compound, space group, case, lab value, functional, remark, result
BiCa, "P4/mmm, no. 123", -, -, BEEF-vdW, -, formation energy -0.69 eV per atom
Ti3AsSe3(0001) surface, "P6_3/m, no. 176", 7.0 Å thick layer, -, PBEsol, -, work function 4.52 eV
Mg2CdSe3, Cc, -, -, r2SCAN, -, formation energy -1.23 eV per atom
KAl2NbO6, C2/c, -, -, PBEsol, -, shortest distance between two atoms 1.803 Å
HfRu2Ge, Fm-3m, "(110) surface, 8.8 Å film", -, BLYP, -, work function 3.64 eV
Cu2ScMg(110) surface, "Fm-3m, no. 225", 8.9 Å thick layer, -, TM, -, density of states within about 0.2 eV of the Fermi level 0.760 states/eV per atom
Y4GeBiSe2, "P2/m, no. 10", "neutral selenium self-interstitial (Se_{i}), 32-site supercell, all Δμ = 0 relative to the elemental phases", -, HSE06, doubtful: it includes the strain energy of another functional's geometry, formation energy 0.52 eV
Pt3Ba, "C2/m, no. 12", "neutral platinum-site vacancy (V_{Pt}) (site 3 of 3), 36-atom supercell", -, PBEsol, -, density of states within about 0.4 eV of the Fermi level 0.569 states/eV per atom
scheelite-type calcium molybdate, -, "palladium-on-calcium substitution (Pd_{Ca}), on 1 of 4 sublattice sites", "undoped CaMoO4 (I41/a): band gap = 3.87 eV (powder, optical band gap)", HSE06, -, calculated widest gap near the Fermi level 3.068 eV; calculated gap between filled and empty levels 3.068 eV; net spin moment of the cell 2 μB; largest spin moment on one atom 1.420 μB
Ta5Nb2N7, P-6m2, -, -, AM05, doubtful: it includes the strain energy of another functional's geometry, formation energy -1.47 eV per atom
PdCo3Ti4, "R-3m, no. 166", "neutral palladium-site vacancy (V_{Pd}), 32-atom supercell", -, r2SCAN+rVV10, doubtful, net spin moment of the cell 8.167 μB
strontium gallate, "Fd-3m, no. 227", -, SrGa2O4 (P21/c): volume = 14.42 Å³/atom (diffraction), SOGGA11, -, volume 12.9 Å³ per atom
Pb5Sn7Au2Ni6, "Pm, no. 6", -, -, HSEsol, doubtful: it includes the strain energy of another functional's geometry, energy of mixing from Ni3AuSn6 and Ni3AuPb6 in the R-3m structure 17.92 meV/atom
Ge2Sb4STe7, "Cm, no. 8", -, -, PBEsol, -, calculated gap between filled and empty levels 0.045 eV
disodium cyanamide(100) surface, "C2/m, no. 12", 11.8 Å thick layer, -, SOGGA, -, calculated band gap 2.31 eV
NiPdTaTe3, "P2_1/m, no. 11", "two-dimensional structure, layer count 1", -, LDA, -, density of states within about 0.2 eV of the Fermi level 0.363 states/eV per atom
NiRhY4, "C2/c, no. 15", -, -, r2SCAN, -, volume 24.9 Å³ per atom
Sc5ZrAu4, P4/mmm, "(110) surface, 4.7 Å film", -, r2SCAN, -, calculated band gap 0.00 eV
VCsSSe2(010) surface, "P-1, no. 2", 13.1 Å thick layer, -, r2SCAN, -, electron affinity 2.85 eV
Cr5S8, "C2/m, no. 12", "neutral nitrogen interstitial defect (N_{i}), 26-atom supercell", -, HSE06, "not the ground state; doubtful: the cells may be in different spin or electronic states, so their differences needn't come from the stated change", density of states within about 0.4 eV of the Fermi level 0.116 states/eV per atom; spin polarisation near the Fermi level 78.43 %
Ag4GeSb3Te8, "R-3m, no. 166", "neutral silver-site vacancy (V_{Ag}) (site 1 of 2), 32-site supercell, all Δμ = 0 relative to the elemental phases", -, r2SCAN-L, doubtful: it includes the strain energy of another functional's geometry, formation energy 0.15 eV
Mg4CaBa5(101) surface, "P4/mmm, no. 123", 12.6 Å thick layer, -, HSE06, doubtful, density of states within about 0.2 eV of the Fermi level 0.991 states/eV per atom
Cu5Mo, "P4/mmm, no. 123", -, -, r2SCAN, doubtful, density of states within about 0.4 eV of the Fermi level 0.460 states/eV per atom
CuPd2La2(100) surface, "Immm, no. 71", 4.5 Å thick layer, -, HISS+SOC, doubtful, density of states within about 0.2 eV of the Fermi level 0.648 states/eV per atom